Computed values

| crystal | space group | system | experiment | functional | remark | result |
|---|---|---|---|---|---|---|
| UPdSb2 | P4/nmm | neutral point defect Pd(Sb) (4-fold site), 32-atom cell, from the pure elements | - | MACE-MPA-0 (machine-learned potential) | - | defect formation energy 1.20 eV |
| Cs2PbCl2At2 | I4/mmm | (100) surface, 5.7 Å film | - | r2SCAN | - | electron affinity 2.18 eV |
| BaS | F-43m | - | BaS (Fm-3m): bulk modulus = 55.1 GPa (high-pressure X-ray diffraction) | r2SCAN | - | bulk modulus 29 GPa |
| GdCrO3 | Pnma | point defect F(O) (4-fold site), 1 in 24 | - | r2SCAN | not the ground state | net spin moment of the cell 81 μB; largest spin moment on one atom 6.934 μB |
| PbSn3Se4 | Cmmm | - | - | PET-OMAD-S (machine-learned potential) | - | volume 26.8 Å³ per atom |
| orthorhombic BaSiO3 | - | point defect Cr(Si), 1 in 8 | - | r2SCAN | - | net spin moment of the cell 2 μB |
| molybdenite (MoS2) | P63/mmc | point defect Zn(Mo), 1 in 18 | - | vdW-DF2 | doubtful: it includes the strain energy of another functional's geometry | substitution energy 4.53 eV |
| In7PAsSb5 | P1 | point defect Se(Sb) (site 4 of 5), 1 in 10 | - | r²SCAN+rVV10 | - | theoretical gap between filled and empty levels 0.000 eV |
| LiSrBi | Pnma | point defect Na(Sr), 1 in 8 | - | r2SCAN | - | substitution energy 1.64 eV |
| Ca5MnSe6 | C2/m | point defect Br(Se) (site 2 of 2), 1 in 18 | - | PBEsol+DMFT | - | largest lasting moment of a d shell in the paramagnet 4.868 μB; largest instantaneous moment of a d shell 4.882 μB |
| Ba2CuO3 | Immm | - | - | PBEsol+DMFT | - | largest lasting moment of a d shell in the paramagnet 0.052 μB; largest instantaneous moment of a d shell 0.692 μB |
| Cu2HgSnS4 | Pmn21 | As substituting for S (site 3 of 3), 12.5% As | - | PBEsol | - | theoretical gap between filled and empty levels 0.000 eV |
| La5ScZn4 | - | (110)-oriented slab, about 8 Å thick, with Cd for the outermost Zn | - | optPBE-vdW | - | density of states within about 0.2 eV of the Fermi level 1.224 states/eV per atom |
| Y2ZnAl | Amm2 | point defect Li(Zn), 1 in 6 | - | r2SCAN | - | density of states within about 0.4 eV of the Fermi level 0.913 states/eV per atom |
| Co5Pt4 | - | (110) film, about 11 Å thick ({100} on the underlying cubic axes), with Fe for the outermost Co | - | PBEsol | - | density of states within about 0.2 eV of the Fermi level 1.093 states/eV per atom; spin polarisation near the Fermi level -56.92 %; largest spin moment on one atom 2.998 μB |
| Ag5Cu3(1 0 0) | C2/m | 13.5 Å film | - | r²SCAN+D3(BJ)-ATM | doubtful: it includes the strain energy of another functional's geometry | surface energy 1.46 J/m² |